Simulation summary

Q: What does r2SCAN+D3(BJ)-ATM give for K2Ba2BiSb (space group P-4m2) (under biaxial strain of -2.25% in the (100) plane) (remark: without LO-TO splitting)?
A: The highest zone-center phonon frequency is 134 cm⁻¹.

Q: What does DFT (r2SCAN) give for magnesium metavanadate (space group C2/m) (pressurized to 16 GPa) (remark: without LO-TO splitting)?
A: The highest zone-center phonon frequency is 976 cm⁻¹.
Experimentally, MgV2O6 (C2/m) at ambient pressure has a highest zone-centre phonon of 925 cm⁻¹ (powder, Raman).

Task: estimate the DFT-PBEsol result for Pb3CdSe2Te2 (space group R3m) (at the lattice parameters of Hg3CdSe2Te2) (remark: without LO-TO splitting).
Answer: highest zone-center phonon frequency 167 cm⁻¹

Q: What does DFT-PBEsol give for MgLaLuSiO6 (space group R3) (remark: without LO-TO splitting)?
A: The highest zone-center phonon frequency is 746 cm⁻¹.

Q: What does DFT-PBEsol give for TiIrAgGa (space group F-43m) (remark: without LO-TO splitting)?
A: The highest zone-center phonon frequency is 225 cm⁻¹.

Q: What does DFT (r2SCAN) give for Y2AgAuTe (space group P-6m2) (pressurized to 3 GPa) (remark: without LO-TO splitting)?
A: The highest zone-center phonon frequency is 206 cm⁻¹.

Task: estimate the SOGGA11 result for AlInN2 (space group P-4m2) (+1% uniaxial strain along [100]) (remark: without LO-TO splitting).
Answer: highest zone-center phonon frequency 617 cm⁻¹

Task: estimate the SevenNet-0 (machine-learned potential) result for Zr3Mo2 (space group R-3m) (remark: without LO-TO splitting).
Answer: highest zone-center phonon frequency 177 cm⁻¹